## Cu1 La2 Te4 in P2$_1$
r2SCAN+rVV10 results
formation enthalpy: -1.4 eV atom⁻¹

## Bi1 Cd1 O3 in R3
r2SCAN+rVV10 results
B$_0$: 121 GPa

## Ga2 Ir1 O6 in Pnnm
r2SCAN meta-GGA results
mean atomic volume: 11 Å3/atom

## Nd2Be2GeO7 in P-421m
r2SCAN meta-GGA results
mean atomic volume: 12 Å3/atom

## CsNaSe in P4/nmm
r2SCAN+rVV10 results
formation enthalpy: -1.3 eV atom⁻¹

## Ag1 Se1 Tl1 in Pnma
r2SCAN+rVV10 results
modulus of elasticity in shear: 14 GPa
E: 39 GPa

## Al1 N2 Sc1 in Pmc2$_1$
r2SCAN+rVV10 results
total magnetic moment per atom: 0.0 μ_B/atom

## Ge3 Mn5 in P6$_3$/mcm
r2SCAN meta-GGA results
maximum local magnetic moment: 3.47 Bohr magnetons
net magnetization: 1.60 T
abs(P(E$_F$)): 10 %
FM stabilisation energy against the most favourable competing order: 13 meV per magnetic atom
experiment: ordered moment 2.82 μB (hexagonal D8_8 (Mn5Si3 type), single crystal, for Mn, 2 K, isothermal dc magnetization), saturation magnetisation 1.343 T (bulk material)

## Cu2 Se2 Si1 Te2 Zn1 in C2, $\mathrm{Sb_{Si}}$ center
r2SCAN, against HSE06's band edges results
donor energy level below the bottom of the conduction band: 0.79 eV
acceptor charge transition level referenced to the VBM: 1.03 eV
ionisation energy of the defect's deepest level with respect to the closer band edge: 0.56 eV

## Mg2CdTeSe2 in Cmc21, neutral Cd vacancy, Cd-rich
r2SCAN+rVV10 results
defect formation energy: 3.3 eV

## Cr1 O6 Pb3 in Cmc2$_1$
r2SCAN meta-GGA results
modulus of elasticity in shear: 9 GPa
E: 26 GPa

## O12 Sc4 Ti3 in P$\bar{1}$
DD-r2SCANH results
DD-r²SCANH direct–fundamental gap difference E$_g$,dir − E$_g$: 0.00 eV

## Mn2 Ni9 W1 in P4/mmm
r2SCAN meta-GGA results
mean atomic volume: 11 Å3/atom

## (111)-oriented Na2 O6 Sn1 Te1 surface in P2$_1$/c
r2SCAN meta-GGA results
surface energy γ: 1.4 J/m^2

## Ba1 In16 O40 Sr15 in P1
r2SCANh results
calculated E$_g$ (with SOC): 2.21 eV
volumetric mass density: 5.82 g/cm^3
energy relative to competing phases: 44 meV per atom

## Nd2ScSi2 in P4/mbm, (100) surface
r2SCAN meta-GGA results
surface energy γ: 1.3 J/m^2

## Al1 Cd1 Ni1 O4 in C2/c
r2SCAN meta-GGA results
B$_0$: 180 GPa

## Y3ScO6 in Ia-3
HSE06 hybrid DFT results
calculated direct gap E$_g$^dir: 5.40 eV
calculated E$_g$ (with SOC): 5.39 eV
volumetric mass density: 4.81 g/cm^3
energy relative to competing phases: 28 meV per atom

## rocksalt TaC, dilute limit of Se doping
GGA-PBEsol results
solution energy of Se on the C site: 3.27 eV
solution energy of Se on the C site at saturation: 4.20 eV
Se_C defect relaxation volume ΔV$_{rel}$: 13.6 Å^3

## Br6 Hf1 In2 in R$\bar{3}$
HSE06 hybrid DFT results
calculated bandgap: 3.4 eV

## CuC$_6$O$_4$N$_6$H$_4$ in P2$_1$/c
r2SCAN+rVV10 results
mean atomic volume: 10 Å3/atom

## Cd1 La2 Ni2 in Cmmm
r2SCAN meta-GGA results
volumetric mass density: 7.32 g/cm^3
energy relative to competing phases: -13 meV per atom
cohesion energy: 3.99 eV atom⁻¹
electronic DOS g(E$_F$): 0.72 per eV per atom

## C2HN7O6 in P21/c, (021) surface
r2SCAN+rVV10 results
surface energy γ: 0.2 J/m^2

## (001)-oriented Ba8 O48 Sn1 Sr8 Ti15 surface in I4mm
r2SCAN meta-GGA results
remark: may be polar
surface energy γ: 1.4 J/m^2